DFT results

Na3Ba2N (space group P-3m1) by r2SCAN => net spin moment 0.00 μ_B/atom
tetragonal perovskite SrSnO3 by r2SCAN => atomic volume 13.2 A^3/atom [observed: SrSnO3 (Pnma): volume 13.07 Å³/atom (diffraction)]